{"formula": "Ni2Ga2Al", "sg": "P-3m1", "case": "+1% biaxial strain parallel to (0001)", "xc": "HSE12", "wavenumber of the lowest-lying optical phonon at the Brillouin zone centre (negative if imaginary) [1/cm]": 151.3}
{"formula": "AgIr2Cu", "sg": "P4/mmm", "xc": "DFT-HSE06", "wavenumber of the lowest-lying optical phonon at the Brillouin zone centre (negative if imaginary) [1/cm]": 61.91}
{"formula": "BeHg3SeTe3", "sg": "R3m", "xc": "PET-OMat-S (machine-learned potential)", "wavenumber of the lowest-lying optical phonon at the Brillouin zone centre (negative if imaginary) [1/cm]": 16.62}
{"formula": "PbZn3SSe3", "sg": "P3m1", "xc": "MACE-MPA-0 (machine-learned potential)", "wavenumber of the lowest-lying optical phonon at the Brillouin zone centre (negative if imaginary) [1/cm]": 13.01}
{"formula": "CsAuF6", "sg": "R-3", "xc": "DFT-PBEsol", "wavenumber of the lowest-lying optical phonon at the Brillouin zone centre (negative if imaginary) [1/cm]": 49.65, "average ε∞": 2.463, "long-wavelength index of refraction (isotropic average)": 1.569, "refractive index difference ne − no": 0.018}
{"formula": "Mn2As", "sg": "P4/nmm", "case": "+3% uniaxial strain along [100], other dimensions held", "xc": "DFT-PBEsol", "wavenumber of the lowest-lying optical phonon at the Brillouin zone centre (negative if imaginary) [1/cm]": 50.19}
{"formula": "hexagonal MoP", "case": "+3.6% shear deformation between [11-20] and [0001]", "xc": "PET-OMAD-S (machine-learned potential)", "wavenumber of the lowest-lying optical phonon at the Brillouin zone centre (negative if imaginary) [1/cm]": 369.3}
{"formula": "PbCd5S6", "sg": "R3", "case": "lattice parameters set to PbCd5Se6 values", "xc": "DFT-r2SCAN", "wavenumber of the lowest-lying optical phonon at the Brillouin zone centre (negative if imaginary) [1/cm]": 43.73}
{"formula": "Al2TeSe", "sg": "P-6m2", "xc": "rVV10", "wavenumber of the lowest-lying optical phonon at the Brillouin zone centre (negative if imaginary) [1/cm]": 20.54}
{"formula": "BaNiZnF6", "sg": "P312", "xc": "DFT-HSE06", "wavenumber of the lowest-lying optical phonon at the Brillouin zone centre (negative if imaginary) [1/cm]": 82.32}
{"formula": "AlB4N3P2", "sg": "R3m", "case": "-1% biaxial strain in the (0001) plane", "xc": "DFT-r2SCAN", "wavenumber of the lowest-lying optical phonon at the Brillouin zone centre (negative if imaginary) [1/cm]": 162.5}
{"formula": "Ti3GaC", "sg": "Cmcm", "case": "uniaxial [001] strain of -2.4%, laterally clamped", "xc": "MACE-MPA-0 (machine-learned potential)", "wavenumber of the lowest-lying optical phonon at the Brillouin zone centre (negative if imaginary) [1/cm]": 120.1}
{"formula": "Cs3K2AgSb2", "sg": "R-3m", "case": "biaxially strained by -4.5% in the (0001) plane, cell otherwise fixed", "xc": "DFT-PBEsol", "wavenumber of the lowest-lying optical phonon at the Brillouin zone centre (negative if imaginary) [1/cm]": 43.13}
{"formula": "stannite-type Cu2CdSnSe4", "case": "uniaxial [001] strain of +4.5%, laterally clamped", "xc": "PET-MAD-S 1.6 (machine-learned potential)", "wavenumber of the lowest-lying optical phonon at the Brillouin zone centre (negative if imaginary) [1/cm]": 56.35}
{"formula": "WTiRuNi", "sg": "Pmmm", "xc": "DFT-PBEsol", "wavenumber of the lowest-lying optical phonon at the Brillouin zone centre (negative if imaginary) [1/cm]": 122.5}
{"formula": "MgCdZnS3", "sg": "P3m1", "xc": "MACE-MPA-0 (machine-learned potential)", "wavenumber of the lowest-lying optical phonon at the Brillouin zone centre (negative if imaginary) [1/cm]": 43.46}
{"formula": "Li5PS", "sg": "P4/mmm", "case": "under uniaxial strain of +1.6% in the [001] direction", "xc": "DFT-r2SCAN", "wavenumber of the lowest-lying optical phonon at the Brillouin zone centre (negative if imaginary) [1/cm]": 165.1, "average ε∞": 5.186, "long-wavelength index of refraction (isotropic average)": 2.277, "refractive index difference ne − no": -0.009}
{"formula": "CsRbMgSe2", "sg": "I-4m2", "xc": "PET-OMAD-S (machine-learned potential)", "wavenumber of the lowest-lying optical phonon at the Brillouin zone centre (negative if imaginary) [1/cm]": -66.44}
{"formula": "MgSc2Ru", "sg": "P4/mmm", "case": "lattice parameters set to MgSc2Zr values", "xc": "DFT-r2SCAN", "wavenumber of the lowest-lying optical phonon at the Brillouin zone centre (negative if imaginary) [1/cm]": 98.75}
{"formula": "LiH", "sg": "R3m", "xc": "r²SCAN+D4", "wavenumber of the lowest-lying optical phonon at the Brillouin zone centre (negative if imaginary) [1/cm]": 209.4, "average ε∞": 3.748, "long-wavelength index of refraction (isotropic average)": 1.936, "refractive index difference ne − no": 0.021, "measured": "LiH (Fm-3m): electronic permittivity 3.6 (low temperature), refractive index 1.9 (prism indices at 436-589 nm extrapolated to infinite wavelength)"}
{"formula": "HfNb5", "sg": "Cmmm", "case": "lattice parameters set to TaNb5 values", "xc": "DFT-HSE06", "wavenumber of the lowest-lying optical phonon at the Brillouin zone centre (negative if imaginary) [1/cm]": 85.22}
{"formula": "KNa2Ag3SbP", "sg": "R3m", "xc": "PET-OMAD-S (machine-learned potential)", "wavenumber of the lowest-lying optical phonon at the Brillouin zone centre (negative if imaginary) [1/cm]": 54.61}
{"formula": "Cd2SnO4", "sg": "Pbam", "xc": "DFT-PBEsol", "wavenumber of the lowest-lying optical phonon at the Brillouin zone centre (negative if imaginary) [1/cm]": 73.86, "mean phonon thermal conductivity κph at a temperature of 300 K [W/m·K]": 6.138, "mean κ_lat of the monoisotopic crystal at T = 300 K [W/m·K]": 6.194}
{"formula": "Rb2BeO2", "sg": "I4/mmm", "xc": "MACE-MPA-0 (machine-learned potential)", "wavenumber of the lowest-lying optical phonon at the Brillouin zone centre (negative if imaginary) [1/cm]": 58.36}